Calculated properties

Within r²SCAN, MnScGe (I4/mmm) is found to have a cell volume per atom of 17.9 A^3/atom.
Experiment gives ScCuO2 (R-3m) a volume of 12.75 Å³/atom (diffraction). delafossite ScCuO2 (R-3m) was studied in rigid-ion Morse (force field), where its cell volume per atom equals 12.7 A^3/atom.
Within HISS, Cr2AlC (R3m) is found to have a DOS within ~0.2 eV of EF of 0.253 states/eV per atom and an average vF of 4.593 10⁵ m/s.
Ag4TeO5 (I4) was studied in r²SCAN (remark: doubtful), where its heat of formation equals -0.47 eV/atom.
Within DFT-LDA, Sn2Cu2Ca (C2/m) is found to have a DOS within ~0.2 eV of EF of 0.371 states/eV per atom.
When unstrained AlKO2 (Pbca) is measured, the refractive index is 1.603 (at 589 nm). AlKO2 (Pbca) (under biaxial strain of -1.6% in the (001) plane) was studied in r²SCAN, where its lowest zone-center optical phonon frequency (negative if imaginary) equals 37.75 cm-1, its ε∞ (isotropic average) equals 2.603 and its long-wavelength index of refraction (isotropic average) equals 1.613.
Within r²SCAN, Mo2Co4ZrTa (P-4m2) is found to have a computed band-gap energy of 0.00 eV.
Mn8CaSrAs4 (P2/m) was studied in r2SCAN+rVV10 (remark: doubtful: the cells may be in different spin or electronic states, so their differences needn't come from the stated change), where its magnetization M equals 1.83 μB per atom.
Ir6VHf (Fm-3m) was studied in SevenNet-0 (machine-learned potential), where its bulk modulus equals 293 GPa.
BiAc2Li4Na2Sb3 (Cm) was studied in GGA-PBEsol, where its directionally averaged hole effective mass (harmonic mean) equals 0.240 mₑ.
Within rVV10, HfZrTaSe6 (Cm) is found to have a lowest zone-center optical phonon frequency (negative if imaginary) of 50.85 cm-1.
Al4Co5Ge (P4/mmm) was studied in MS-B86bl, where its cell volume per atom equals 11.5 A^3/atom.
AuSn2Bi (P21/m) was studied in GGA-PBEsol, where its cell volume per atom equals 24.9 A^3/atom.
GaSbO4 (C2/m) (sheared by +1.5% between the [010] and [001] axes) was studied in HSE, where its computed min. direct gap equals 3.330 eV.
Within GGA-PBEsol, Pt3PdNi4 (Pmm2) is found to have a computed band-gap energy of 0.00 eV.
Within GGA-PBEsol, InAgSe2 (P4_2/m) (-1% uniaxial deformation along [100]) is found to have an energy relative to the unstrained structure of 0.103 meV atom⁻¹ and a uniaxial stress σ (positive in tension) of -0.082 GPa.
Within r2SCAN+rVV10, MoPt4Se10 (C2/m) is found to have a magnetization M of 0.15 μB per atom.
Within TM, GaNiCr4S8 (F-43m) (remark: doubtful) is found to have a magnetization M of 0.78 μB per atom.
Within r2SCAN+D3(BJ), Al6Te7Se (Pm) (at a pressure of 0.5 GPa) (remark: doubtful: the average over energy may be far from the value at the Fermi level itself, and can even change the other way) is found to have a DOS within ~0.4 eV of EF of 0.185 states/eV per atom.
AlFeSi2 (Cmcm) (+4.5% uniaxial deformation along [001]) was studied in r²SCAN, where its maximum first-shell Al–neighbour separation r_max equals 2.872 angstrom and its average strain perpendicular to the loading direction equals -0.986 %.
Within rVV10, C2H4O2SSe (Pc) (at a pressure of 3 GPa) (remark: without LO-TO splitting) is found to have an ω_max(Γ) of 3140 cm-1.
Within HSE, ZnLiSeH (R-3m) is found to have a mass per unit volume of 3.871 g/cm^3, a mean nearest-neighbour (NN) spacing of 2.070 angstrom, a lattice parameter a of 3.882 angstrom, a cell parameter along the c axis of 30.03 angstrom and a Li-site bond length averaged over the 6 nearest neighbours of 2.572 angstrom.
In5Cu3Co2 (P3m1) (at a pressure of 16 GPa) was studied in r²SCAN, where its lattice parameter a equals 2.919 angstrom, its cell parameter along the c axis equals 20.78 angstrom, its mass per unit volume equals 9.561 g/cm^3, its mean nearest-neighbour (NN) spacing equals 2.568 angstrom, its minimum first-shell coordination distance d_min of Cu equals 2.384 angstrom and its maximum first-shell Cu–neighbour separation r_max equals 2.637 angstrom.
B2 CoSi (ferromagnetic) was studied in GGA-PBEsol, where its cell volume per atom equals 10.5 A^3/atom.